| formula | symmetry | case | functional | result | experiment |
|---|---|---|---|---|---|
| cubic ZrPdAuIn | F-43m | - | r2SCAN meta-GGA | unit-cell edge length a 6.678 angstrom; crystallographic density D_x 11.36 g/cm^3; mean nearest-neighbour distance 2.891 angstrom; distance from zirconium to the closest atom in its first coordination shell 2.891 angstrom; maximum first-shell bond length around zirconium 2.891 angstrom | - |
| monoclinic Sc₄AsTe₄ | C2/m | - | r2SCAN meta-GGA | unit-cell edge length a 13.59 angstrom; lattice parameter b 4.058 angstrom; length of lattice vector c 10.04 angstrom; crystallographic density D_x 5.315 g/cm^3; mean nearest-neighbour distance 2.820 angstrom; conventional unit cell angle β 120.2 ° | - |
| cubic BaBiO₃ | Pm-3m | at 6 GPa | r2SCAN meta-GGA | unit-cell edge length a 4.310 angstrom; crystallographic density D_x 8.177 g/cm^3; mean nearest-neighbour distance 2.334 angstrom; distance from oxygen to the closest atom in its first coordination shell 2.155 angstrom; maximum first-shell bond length around oxygen 2.155 angstrom; volumetric strain -4.354 % | BaBiO3 (orthorhombic) at ambient pressure: density 7.88 g/cm³ |
| tetragonal RuCo₂AlC | P4/mmm | - | DFT (PBEsol) | unit-cell edge length a 3.705 angstrom; length of lattice vector c 3.954 angstrom; crystallographic density D_x 7.890 g/cm^3; mean nearest-neighbour distance 2.031 angstrom | - |
| InGa₂TeSe₂ | - | atomically thin sheet, +3% uniaxial strain in its plane, at right angles to a shortest lattice vector | r2SCAN meta-GGA | unit-cell edge length a 3.928 angstrom; lattice parameter b 21.18 angstrom; mean nearest-neighbour distance 2.549 angstrom; z_max − z_min of the atomic positions 5.257 angstrom; distance from tellurium to the closest atom in its first coordination shell 2.641 angstrom; maximum first-shell bond length around tellurium 2.809 angstrom | - |
| monoclinic RuGe | C2/m | +2% uniaxial strain along [001] | DFT (PBEsol) | unit-cell edge length a 11.54 angstrom; lattice parameter b 3.805 angstrom; length of lattice vector c 5.658 angstrom; crystallographic density D_x 9.611 g/cm^3; mean nearest-neighbour distance 2.490 angstrom; distance from ruthenium to the closest atom in its first coordination shell 2.449 angstrom | - |
| orthorhombic FeSi₂ | - | - | HSE06 hybrid DFT | unit-cell edge length a 9.779 angstrom; lattice parameter b 7.651 angstrom; length of lattice vector c 7.728 angstrom; crystallographic density D_x 5.148 g/cm^3; mean nearest-neighbour distance 2.295 angstrom; distance from iron to the closest atom in its first coordination shell 2.293 angstrom | a = 9.877, b = 7.8, c = 7.832 Å (300 K, neutron powder diffraction, on the paper's own axes), density 4.74 g/cm³ |
| hexagonal MgNb₂B₆ | P6/mmm | - | r2SCAN meta-GGA | unit-cell edge length a 5.329 angstrom; length of lattice vector c 3.354 angstrom; crystallographic density D_x 5.534 g/cm^3; mean nearest-neighbour distance 1.994 angstrom | - |
| tetragonal ScNbMnFe | P4₂/mmc | +3% biaxial strain in the (001) plane | DFT (PBEsol) | unit-cell edge length a 4.442 angstrom; length of lattice vector c 5.952 angstrom; crystallographic density D_x 7.030 g/cm^3; mean nearest-neighbour distance 2.674 angstrom; distance from manganese to the closest atom in its first coordination shell 2.674 angstrom; maximum first-shell bond length around manganese 2.674 angstrom | - |
| vacancy-ordered double perovskite Cs₂PtI₆ | - | +0.75% biaxial strain in the (111) plane | r2SCAN meta-GGA | unit-cell edge length a 11.61 angstrom; crystallographic density D_x 5.187 g/cm^3; mean nearest-neighbour distance 3.010 angstrom; distance from platinum to the closest atom in its first coordination shell 2.701 angstrom; maximum first-shell bond length around platinum 2.701 angstrom; strain perpendicular to the (111) plane -0.394 % | unstrained Cs2PtI6 (Fm-3m): a = 11.37 Å (powder) |
| tetragonal MgPt₂Ni | P4/mmm | spins ferromagnetic | DFT (PBEsol) | unit-cell edge length a 3.895 angstrom; length of lattice vector c 3.661 angstrom; crystallographic density D_x 14.14 g/cm^3; mean nearest-neighbour distance 2.673 angstrom | - |
| Cd3SSe2 | P3m1 | +3.6% uniaxial strain along [0001] | r2SCAN meta-GGA | unit-cell edge length a 4.235 angstrom; length of lattice vector c 21.71 angstrom; crystallographic density D_x 5.193 g/cm^3; mean nearest-neighbour distance 2.616 angstrom; distance from selenium to the closest atom in its first coordination shell 2.651 angstrom; maximum first-shell bond length around selenium 2.693 angstrom | - |
| rhombohedral ordered Mg₀.₈₇₅Zn₀.₁₂₅O | R-3m | - | r2SCAN meta-GGA | unit-cell edge length a 2.974 angstrom; length of lattice vector c 58.26 angstrom; crystallographic density D_x 4.057 g/cm^3; mean nearest-neighbour distance 2.099 angstrom | - |
| tetragonal URuGa₅ | P4/mmm | - | DFT (PBEsol) | unit-cell edge length a 4.289 angstrom; length of lattice vector c 6.673 angstrom; crystallographic density D_x 9.304 g/cm^3; mean nearest-neighbour distance 2.641 angstrom | c = 6.8 Å (HoGa5Co type) |
| Ga4Al3NAs6 | R3m | - | r2SCAN meta-GGA | unit-cell edge length a 3.917 angstrom; length of lattice vector c 66.99 angstrom; crystallographic density D_x 4.608 g/cm^3; mean nearest-neighbour distance 2.346 angstrom | - |
| triclinic C₁₅Bi₂O₁₅W₃ | P-1 | at 1 GPa | r2SCAN+rVV10 | unit-cell edge length a 6.627 angstrom; lattice parameter b 10.47 angstrom; length of lattice vector c 16.52 angstrom; crystallographic density D_x 4.232 g/cm^3; mean nearest-neighbour distance 1.316 angstrom; distance from oxygen to the closest atom in its first coordination shell 1.143 angstrom | C15Bi2O15W3 (P-1): a = 6.927, b = 10.853, c = 17.25 Å (X-ray diffraction, on the paper's own axes) |
| trigonal Ti₃TaTl₂C₂ | P3m1 | at 4.5 GPa | r2SCAN meta-GGA | unit-cell edge length a 3.129 angstrom; length of lattice vector c 14.07 angstrom; crystallographic density D_x 10.54 g/cm^3; mean nearest-neighbour distance 2.338 angstrom; distance from carbon to the closest atom in its first coordination shell 2.110 angstrom; maximum first-shell bond length around carbon 2.182 angstrom | - |
| cubic Cs₂KYBr₆ | Fm-3m | - | HSE06 hybrid DFT | unit-cell edge length a 11.86 angstrom; crystallographic density D_x 3.475 g/cm^3; mean nearest-neighbour distance 3.099 angstrom; distance from potassium to the closest atom in its first coordination shell 3.153 angstrom; maximum first-shell bond length around potassium 3.153 angstrom | - |
| tetragonal MnCo₂InN | P4/mmm | -1.6% uniaxial strain along [001] | DFT (PBEsol) | unit-cell edge length a 3.845 angstrom; length of lattice vector c 3.739 angstrom; crystallographic density D_x 9.058 g/cm^3; mean nearest-neighbour distance 2.053 angstrom; distance from nitrogen to the closest atom in its first coordination shell 1.870 angstrom; maximum first-shell bond length around nitrogen 1.923 angstrom | - |
| tetragonal EuCuSF | P4/nmm | - | DFT (PBEsol) | unit-cell edge length a 3.834 angstrom; length of lattice vector c 8.467 angstrom; crystallographic density D_x 7.112 g/cm^3; mean nearest-neighbour distance 2.415 angstrom; distance from sulfur to the closest atom in its first coordination shell 2.386 angstrom; maximum first-shell bond length around sulfur 2.386 angstrom | a = 3.947, c = 8.643 Å |
| orthorhombic Nb₂TiN₃ | Immm | - | r2SCAN meta-GGA | unit-cell edge length a 3.052 angstrom; lattice parameter b 4.348 angstrom; length of lattice vector c 9.334 angstrom; crystallographic density D_x 7.392 g/cm^3; mean nearest-neighbour distance 2.139 angstrom; distance from niobium to the closest atom in its first coordination shell 2.182 angstrom | - |
| tetragonal TiCu₂Ga₅ | I4/mmm | - | r2SCAN meta-GGA | unit-cell edge length a 3.834 angstrom; length of lattice vector c 15.62 angstrom; crystallographic density D_x 7.575 g/cm^3; mean nearest-neighbour distance 2.618 angstrom; distance from copper to the closest atom in its first coordination shell 2.588 angstrom; maximum first-shell bond length around copper 2.713 angstrom | - |
| orthorhombic ZrPtSi | Pnma | +3.6% uniaxial strain along [100] | r2SCAN meta-GGA | unit-cell edge length a 6.871 angstrom; lattice parameter b 3.860 angstrom; length of lattice vector c 7.515 angstrom; crystallographic density D_x 10.48 g/cm^3; mean nearest-neighbour distance 2.568 angstrom; distance from platinum to the closest atom in its first coordination shell 2.460 angstrom | ZrPtSi (Pnma): a = 6.597, b = 3.902, c = 7.54 Å (powder XRD, on the paper's own axes) |
| GaSbSe | Cm | - | r2SCAN+rVV10 | unit-cell edge length a 15.57 angstrom; lattice parameter b 3.906 angstrom; length of lattice vector c 6.315 angstrom; crystallographic density D_x 5.096 g/cm^3; mean nearest-neighbour distance 2.514 angstrom; conventional unit cell angle β 113.4 ° | - |